{"formula": "NaLiTa2O6", "sg": "R3, #146", "xc": "PBEsol", "remark": "doubtful: the result may have an error that comes from the set-up or the analysis", "average Ta-site bond length (first coordination sphere) [angstrom]": 1.971}
{"formula": "Hf3Nb3C4", "sg": "P3m1", "case": "at 5 GPa", "xc": "optB88-vdW", "density of states within about 0.2 eV of the Fermi energy [states/eV per atom]": 0.503}
{"formula": "Cs2Zn3N2Te", "sg": "P6/mmm", "xc": "MACE-MPA-0 (machine-learned potential)", "lowest q = 0 optical phonon frequency ν_opt (minus sign if imaginary) [cm⁻¹]": -70.12}
{"formula": "YTaO4", "sg": "Pmn21, #31", "xc": "LDA", "remark": "doubtful: it includes the strain energy of another functional's geometry", "E_f [eV per atom]": -3.41, "experiment": "YTaO4 (M' monoclinic, P2/c): formation enthalpy -2067 kJ/mol (powder, 298 K, oxide melt solution calorimetry with literature oxide enthalpies)"}
{"formula": "Pb2ZrRuO6", "sg": "Fm-3m, #225", "case": "under 8 GPa pressure", "xc": "r2SCAN", "density of states within about 0.2 eV of the Fermi energy [states/eV per atom]": 0.267, "spin polarisation near the Fermi level [%]": -100, "max. atomic spin moment ms [μB]": 1.094}
{"formula": "K4PbI6", "sg": "Pbam, #55", "case": "+1% [001] uniaxial strain", "xc": "PBEsol", "longest Pb bond length in the first coordination shell [angstrom]": 3.217, "mean transverse normal strain [%]": -0.241}
{"formula": "CaCd2ZnO4", "sg": "Cm, #8", "xc": "PBEsol", "remark": "doubtful: it includes the strain energy of another functional's geometry", "E_rel (reference: Pm ordering, 46% unlike pairs) [meV/atom]": -9.246}
{"formula": "LaScO3", "sg": "P3m1, #156", "case": "under 3 GPa pressure", "xc": "MACE-MPA-0 (machine-learned potential)", "mean atomic volume [Å3/atom]": 13.9, "experiment": "LaScO3 (Pnma) at ambient pressure: volume 13.31 Å³/atom (diffraction)"}
{"formula": "Ga3AlN4", "sg": "Pm", "case": "at 15 GPa", "xc": "PBEsol", "longest Al bond length in the first coordination shell [angstrom]": 1.860, "volume strain εV [%]": -6.529}
{"formula": "LaYAl2O6", "sg": "I-42m, #121", "case": "under 1.5 GPa pressure", "xc": "r2SCAN", "mean atomic volume [Å3/atom]": 10.4}
{"formula": "In2Ga3P5", "sg": "C2, #5", "xc": "GFN1-xTB (tight binding)", "lowest q = 0 optical phonon frequency ν_opt (minus sign if imaginary) [cm⁻¹]": 79.72}
{"formula": "Mg3ZnO4", "sg": "P3m1", "case": "+3% biaxial strain in the (11-20) plane", "xc": "GW (G₀W₀@PBEsol)", "calculated band-gap energy [eV]": 3.81}
{"formula": "high-temperature clinoenstatite (MgSiO3)", "sg": "C2/c, #15", "xc": "PBEsol", "CBM effective mass [m_0]": 0.42}
{"formula": "Ti2N", "sg": "R-3m, #166", "xc": "PET-MAD-S 1.6 (machine-learned potential)", "elastic stiffness coefficient c44 [GPa]": 31.20, "Voigt-Reuss-Hill Poisson ratio ν_VRH": 0.327, "polycrystalline longitudinal sound velocity [km/s]": 7.218, "S-wave velocity of the polycrystalline material [km/s]": 3.662, "Debye temperature from elastic constants [K]": 527.2}
{"formula": "Pb3Si5", "sg": "Amm2, #38", "case": "keeping the Sn3Si5 lattice", "xc": "PBEsol", "lowest q = 0 optical phonon frequency ν_opt (minus sign if imaginary) [cm⁻¹]": -39.42}
{"formula": "wurtzite InP", "sg": "P63mc, #186", "xc": "PBE", "shear modulus (VRH average) [GPa]": 30.75, "E_Hill [GPa]": 78.65, "elastic stiffness coefficient c11 [GPa]": 103.9, "elastic stiffness coefficient c12 [GPa]": 42.27, "elastic stiffness coefficient c13 [GPa]": 30.57, "experiment": "InP (F-43m): shear modulus 33 GPa, Young's modulus 89 GPa"}